Task: estimate the DFT-PBEsol result for Cr2Ta3HfC6 [C2, no. 5] (non-spin-polarized).
Answer: DOS near E_F (about ±0.4 eV) 0.645 states/eV per atom and total energy with respect to the ferromagnetically initialized calculation 170.5 meV per Cr atom

Task: estimate the DFT-PBEsol result for GaSbSeTe2 [Imm2, no. 44] (+0.5% axial strain in the [001] direction).
Answer: longest Ga bond length in the first coordination shell 2.998 Å and average Poisson strain -0.160 %

Q: What does DFT-PBE give for Al6Cu2Rh [C2/m, no. 12] (+2% axial strain in the [100] direction)?
A: The theoretical bandgap is 0.00 eV.

Q: What does PBE+D3 give for aluminum nitride [F-43m, no. 216] (biaxially strained by -0.8% in the (110) plane)?
A: The theoretical bandgap is 3.26 eV.
Experiment gives unstrained AlN (zincblende, F-43m) a band gap of 5.4 eV (298 K).

Task: estimate the DFT-r2SCAN result for iron palladium [R-3m, no. 166] (biaxially strained by -3% in the (10-10) plane).
Answer: theoretical bandgap 0.00 eV

Q: What does DFT-PBE give for NbZr2CN2 [P-3m1, no. 164]?
A: The ρλ along the c-axis is 11.81 10⁻¹⁶ Ω m².

Task: estimate the revPBE result for GaInO3 [R32, no. 155] (remark: doubtful).
Answer: reciprocal of the direction-averaged inverse hole effective mass 2.774 m₀

Task: estimate the PET-MAD-S 1.6 (machine-learned potential) result for Ti3TaSi4 [Pmmm, no. 47] (remark: without LO-TO splitting).
Answer: highest-frequency Γ mode without LO–TO splitting 409 cm^-1

Task: estimate the rev-vdW-DF2 result for W2Nb2SeTe7 [P3m1].
Answer: ΔH_f -0.28 eV atom⁻¹

Q: What does DFT-PBE give for TaVCSi [R3m, no. 160] (+2% axial strain in the [0001] direction)?
A: The average Poisson strain is -0.692 %.

Task: estimate the DFT-PBEsol result for cesium hexachlorogermanate [Fm-3m, no. 225] (biaxially strained by -2.25% in the (001) plane).
Answer: lowest optical-branch frequency at the BZ center (negative for an imaginary mode) 49.45 cm^-1, ⟨ε_∞⟩ 3.066 and directionally averaged long-wavelength refractive index 1.751
In the lab, unstrained Cs2GeCl6 (I1_1, Fm-3m) shows a refractive index of 1.68 (at 589 nm).

Q: What does PBE+D4 give for Zn2Cd2S3Se [P3m1, no. 156] (+1.5% axial strain in the [0001] direction)?
A: The mean atomic volume is 23.2 Å3/atom.

Task: estimate the DFT-PBE result for Sn2CuAu [Pmma, no. 51] (+1.5% axial strain in the [010] direction).
Answer: longest Au bond length in the first coordination shell 2.951 Å and average Poisson strain -0.570 %

Task: estimate the PBE+D3(BJ) result for Ge2S3Te [P3m1, no. 156].
Answer: theoretical density 4.844 g/cm3, mean nearest-neighbor separation 2.518 Å, lattice parameter a 3.430 Å, lattice parameter c 12.41 Å and mean distance d_avg of the 6 nearest atoms from the Ge site 2.574 Å

Task: estimate the DFT-PBEsol result for GaAuMg [I-4m2, no. 119].
Answer: ΔH_f -0.10 eV atom⁻¹

Q: What does PBE+D3(BJ) give for PbCdI4 [P3m1] (+3.6% biaxial strain in the (0001) plane)?
A: The mean atomic volume is 40.0 Å3/atom.

Q: What does DFT-PBEsol give for Sn2SiGeS8 [Pmmm]?
A: The theoretical density is 3.926 g/cm3, the mean nearest-neighbor separation is 2.396 Å, the lattice parameter a is 3.592 Å, the unit-cell parameter b is 8.271 Å, the lattice parameter c is 8.465 Å and the first-shell ⟨d⟩ at the S site is 2.461 Å.

Task: estimate the AM05 result for Cd4SeTe3 [Pm, no. 6].
Answer: theoretical smallest direct gap 0.615 eV

Task: estimate the PET-MAD-S 1.6 (machine-learned potential) result for HfSn3Se8 [Pm-3m] (at 8 GPa).
Answer: mean atomic volume 22.7 Å3/atom

Q: What does DFT-PBEsol give for Ti2Hf2N3 [R3m, no. 160]?
A: The theoretical density is 9.994 g/cm3, the mean nearest-neighbor separation is 2.150 Å, the lattice parameter a is 3.080 Å, the lattice parameter c is 30.01 Å and the first-shell ⟨d⟩ at the Ti site is 2.124 Å.

Task: estimate the DFT-r2SCAN result for Na2K2H4SeS3 [Cm, no. 8].
Answer: reciprocal of the direction-averaged inverse hole effective mass 0.959 m₀

Task: estimate the WC result for wurtzite zinc selenide (biaxially strained by -3% in the (0001) plane).
Answer: theoretical bandgap 1.03 eV
In the lab, unstrained ZnSe (wurtzite, P63mc) shows a band gap of 2.8 eV (0 K, direct).

Task: estimate the DFT-HSE06 result for AlIn3N4 [P3m1, no. 156].
Answer: theoretical bandgap 1.29 eV

Task: estimate the DFT (LDA) result for GaPbAg4La2 [R-3m, no. 166].
Answer: mean atomic volume 21.5 Å3/atom

Task: estimate the DFT-PBE result for NiCo4Si10 [C2/m, no. 12] (+1.6% axial strain in the [001] direction).
Answer: lattice parameter a 12.54 Å, unit-cell parameter b 3.771 Å, lattice parameter c 9.336 Å, theoretical density 4.920 g/cm3, mean nearest-neighbor separation 2.315 Å and minimum first-shell distance around Si 2.303 Å

Q: What does SevenNet-l3i5+D3(BJ) (machine-learned potential) give for Sn3ZnO4 [I4mm, no. 107] (+2% uniaxial deformation along [001], cell otherwise fixed)?
A: The E_strained − E_unstrained is 0.614 meV per atom and the σ (uniaxial, tension positive) is 0.559 GPa.

Q: What does DFT (LDA) give for wurtzite indium antimonide (at 0.5 GPa)?
A: The theoretical bandgap is 0.00 eV.
As measured, InSb (F-43m) at ambient pressure has a band gap of 0.16 eV.

Q: What does DFT-PBE give for CdHgO2 [P4/mmm] (+1.5% biaxial strain in the (001) plane)?
A: The DOS near E_F (about ±0.2 eV) is 0.158 states/eV per atom, the average Fermi velocity is 3.645 10⁵ m/s, the E_strained − E_unstrained is 1.618 meV per atom and the half-trace of the in-plane stress tensor (compression negative) is 1.373 GPa.

Q: What does GFN1-xTB (tight binding) give for Cu2ClI [R-3m]?
A: The mean atomic volume is 20.5 Å3/atom.

Task: estimate the revPBE result for rock-salt zirconium carbide.
Answer: total density of states (TDOS) at E_F 0.148 states/eV per atom

Task: estimate the DFT-PBE result for MoNbS4 [P-6m2, no. 187].
Answer: DOS near E_F (about ±0.2 eV) 0.421 states/eV per atom

Q: What does PBE+D3 give for cubic perovskite cesium calcium chloride?
A: The bulk modulus B is 28 GPa.
Experiment gives it a bulk modulus of 25.3 GPa (cubic perovskite, 290 K, high-pressure neutron powder diffraction).